Simulation summary

| compound | space group | system | functional | remark | result | lab value |
|---|---|---|---|---|---|---|
| Ba2 Cu3 La1 O6 | P4/mmm | K_Ba, 1 in every 4 substituted | GGA-PBEsol | - | lattice constant a 3.882 Å; lattice constant c 11.85 Å; mean distance from the doped site to its 8 nearest neighbours 2.840 Å; change in volume per atom -1.452 % | - |
| ordered CdS0.5Se0.5(11-20) surface | P3m1 | 6.4 Å thick film | DFT-LDA | - | electron affinity 4.30 eV | - |
| phase III potassium nitrate(11-20) surface | - | 8.3 Å thick film | r²SCAN | - | electron affinity 2.82 eV | - |
| Al4 Ni1 Zn1 | I422 | - | DFT-LDA | doubtful: it includes the strain energy of another functional's geometry | energy of formation -0.25 eV/atom | - |
| ordered In0.75Ga0.25Se | P3m1 | S_Se (site 4 of 4), 1 in every 16 substituted | r2SCAN+D3(BJ) | - | calculated widest gap near the Fermi level 0.797 eV; calculated gap between filled and empty levels 0.797 eV | - |
| 3C-SiC | F-43m | Bi substituting for Si, 1 in 16 | GGA-PBE | doubtful: it includes the strain energy of another functional's geometry | substitution energy 5.95 eV | - |
| As2 Ba1 O1 Ti2 | P4/mmm | Mn_Ti, 1 in every 8 substituted | GGA-PBE | doubtful: it includes the strain energy of another functional's geometry | substitution energy 1.96 eV | - |
| BiSbSTe2 | R3m | sheet, 3 layers | HSE03 | doubtful | electron affinity 5.99 eV | - |
| Nb2 Se3(010) surface | P21/m | 3.4 Å thick film | GGA-PBE | - | density of states within about 0.2 eV of the Fermi level 1.066 states/eV per atom | - |
| O4 Ru1 Ti1(010) surface | Cmmm | 10.0 Å thick film | GGA-PBE | - | density of states within about 0.2 eV of the Fermi level 0.479 states/eV per atom; spin polarisation near the Fermi level -21.12 %; largest spin moment on one atom 0.846 μB | - |
| K | Im-3m | (111) surface, 12.2 Å film | r²SCAN | - | calculated band gap 0.00 eV | bulk K (Im-3m): band gap 0 eV (a metal, no gap) |
| YCl | R-3m | sheet, 1 layer | DFT-LDA | - | energy of formation -1.64 eV/atom | - |
| orthorhombic palladium disulfide | - | freestanding sheet, N = 2 layers | r²SCAN | - | ionization energy 5.32 eV | - |
| R-niobia(100) surface | - | 12.9 Å thick film | HSE06@PBE | - | ionization energy 7.06 eV | Nb2O5 (phase not stated): ionisation energy 7.79 eV |
| lead(II) selenide | - | freestanding sheet | PBE0@PBE | - | electron affinity 2.63 eV | - |
| Al3P2As | P3m1 | (11-20) surface, 7.8 Å film | PBE+D3(BJ) | - | ionization energy 5.58 eV | - |
| N7 Sc4 Y3 | C2/m | - | GGA-PBE | - | volume 12.9 Å³/atom | - |
| beta-GaAlO3(001) surface | - | 16.7 Å thick film | GGA-PBEsol | - | electron affinity 4.78 eV | - |
| C1 N3 Nb1 Ti3(11-20) surface | R3m | 4.5 Å thick film | r²SCAN | - | density of states within about 0.2 eV of the Fermi level 0.460 states/eV per atom | - |
| ScGaAl2N4 | Pm | O substituting for N (next to 3 Al and 1 Sc), under +3% of biaxial strain in the (010) plane ({11-20} on the underlying hexagonal axes), 1 in 16 | optB88-vdW | doubtful: it includes the strain energy of another functional's geometry | substitution energy -0.89 eV | - |
| As1 Si1 Ta1 | P4/nmm | - | GGA-PBE | - | density of states within about 0.4 eV of the Fermi level 0.250 states/eV per atom | - |
| ordered CdSe0.5Te0.5 | R3m | - | GGA-PBE | - | calculated smallest direct gap 0.170 eV | - |
| ordered Sc0.8Al0.2N | C2/m | neutral V_Sc (site 1 of 2), 30-atom supercell | r²SCAN | doubtful: the moment doesn't fit the electron count, so bands are partly filled on this k-mesh | net spin moment of the cell 1.266 μB; largest spin moment on one atom 0.196 μB | - |
| B2 ruthenium aluminide(110) surface | Pm-3m | 6.4 Å thick film | GGA-PBE | - | surface energy 2.23 J/m2 | - |
| rhombohedral indium zinc sulfide | - | freestanding sheet, 1 ML | PBE+D3(BJ) | - | mean distance to the nearest neighbour 2.425 Å; height between the outermost atoms 9.463 Å; lattice constant a 3.883 Å | - |
| Ba2 O9 Sr1 Ti3 | P3m1 | Bi_Ti (site 3 of 3), 1 in every 6 substituted | GGA-PBE | - | substitution energy 7.55 eV | - |
| elemental silver | - | (0001)-oriented film, with a thickness of about 10 Å | GGA-PBE | - | density of states within about 0.2 eV of the Fermi level 0.296 states/eV per atom | - |
| Au1 Cu1 Sn2(11-20) surface | P-6m2 | 10.8 Å thick film | GGA-PBEsol | - | density of states within about 0.2 eV of the Fermi level 0.410 states/eV per atom | - |
| ordered Ga0.5Al0.5P(11-20) surface | P3m1 | 3.9 Å thick film | HSE06@PBE | - | electron affinity 3.49 eV | - |
| FeBiSbTe4 | R3m | sheet, 2 layers | optB88-vdW | - | net moment 0.56 μB/atom | - |
| titanium orthosilicate(100) surface | Cmmm | 12.5 Å thick film | GGA-PBEsol | - | ionization energy 7.60 eV | - |
| ruthenium metal | - | (111)-oriented film, about 11 Å thick, with rhodium in place of the outermost ruthenium | GGA-PBE | - | density of states within about 0.2 eV of the Fermi level 1.355 states/eV per atom | - |